We ran r²SCAN on a sheet of Zn2PBr (two layers, parallel, Br over Zn) and found that its E_vac − E_VBM is 4.25 eV.
When a two-dimensional crystal of ordered In0.5Ga0.5Se (bilayer, 180° twist, Se above a hollow site) is calculated with PET-OMAD-S+D3(BJ) (machine-learned potential), the adhesion energy between the two layers is 0.492 J/m^2.
We ran PBE+D3(BJ) on a two-dimensional crystal of BiSbSeTe2 (double layer, interlayer rotation 180°, Te at the Se top site) (remark: doubtful) and found that its electron affinity is 4.36 eV.
We ran r²SCAN on a sheet of GaSe and found that its calculated band gap is 2.52 eV.
When ZrHfSO (P3m1, No. 156) (1/1 superlattice) is calculated with GGA-PBE, the enthalpy of formation is -1.85 eV per atom.
When a two-dimensional crystal of InTe (parallel bilayer, Te-on-Te stacking) is calculated with HSE, the E_vac − E_VBM is 5.59 eV.
We ran GGA-PBEsol on wurtzite InSb (P63mc) and found that its atomic volume is 34.2 Å³ per atom. As measured, InSb (F-43m) has a volume of 33.98 Å³/atom (diffraction).
We ran HSE06@PBE on a two-dimensional crystal of PtSe2 (180°-twisted bilayer with Se directly above non-interfacial Se) and found that its calculated band gap is 0.80 eV.
When a two-dimensional crystal of ZnSnTe2 (parallel-stacked bilayer, Te on top of Zn) is calculated with HSEsol, the calculated lowest direct band-gap energy E_dir is 1.119 eV.
We ran GGA-PBEsol on SnNiCu2 (Cmcm, No. 63) (remark: doubtful: it includes the strain energy of another functional's geometry) and found that its enthalpy of formation is -0.09 eV per atom. Measurements on SnNiCu2 (alloy, Fm-3m) find a formation enthalpy of -56.39 kJ/mol (298 K, tin solution drop calorimetry).
We ran GGA-PBE on TaTiSiGe (Pmm2, No. 25) and found that its density of states within about 0.4 eV of the Fermi energy is 0.510 states/eV per atom.
When GeSi2C3 (P63mc) is calculated with PET-OMat-S (machine-learned potential), the atomic volume is 11.0 Å³ per atom.
We ran PET-OMat-S (machine-learned potential) on Co2Ni2CuPd (P3m1) (1 + 1 superlattice) and found that its enthalpy of formation is 0.08 eV per atom.
We ran GGA-PBE on Pt2SrBaAs2 (P-6m2, No. 187) (2/2 superlattice) (remark: doubtful: it includes the strain energy of another functional's geometry) and found that its enthalpy of formation is -0.93 eV per atom.
When GaNb2C MAX phase is calculated with GGA-PBEsol, the density of states within about 0.4 eV of the Fermi energy is 0.421 states/eV per atom.
We ran GGA-PBE on AlInGa2Sb4 (P3m1) (2 + 2 superlattice) and found that its mass per unit volume is 5.036 g/cm3, its average distance from each atom to its closest neighbor is 2.719 angstrom, its cell length a is 4.460 angstrom, its c-axis length is 29.41 angstrom, its average distance between In and its 4 nearest neighbours is 2.816 angstrom and its average distance between Al and its 4 nearest neighbours is 2.717 angstrom.
When LaThZn4 (Pmma) (2 + 2 superlattice) is calculated with LDA (remark: doubtful: it includes the strain energy of another functional's geometry), the enthalpy of formation is -0.27 eV per atom.
We ran r²SCAN on PbTiN2 (Ima2) (remark: doubtful: the k-points may have missed a band edge, or a crossing of bands) and found that its conduction-band effective mass is 0.48 m_0.
When a two-dimensional crystal of BiSbSe3 is calculated with PBE+D3(BJ) (remark: doubtful), the E_vac − E_VBM is 5.60 eV.
We ran SevenNet-l3i5 (machine-learned potential) on Mg2TeSe (P4/nmm) (4 + 4 superlattice) and found that its atomic volume is 23.9 Å³ per atom.
When a sheet of CrPI is calculated with HSE, the maximum atom-resolved spin moment is 2.996 μB.
When CuRuRhNiAl4 (Pm) (2 + 2 superlattice) is calculated with r²SCAN, the enthalpy of formation is -0.74 eV per atom.
When Hf2SnZrO8 (Cmmm, No. 65) (1/1 superlattice) is calculated with mBJ, the hole effective mass (harmonic mean over directions) is 2.181 m_0.
When Al2In2As3Sb (C2, No. 5) is calculated with GGA-PBEsol, the hole effective mass (harmonic mean over directions) is 0.091 m_0.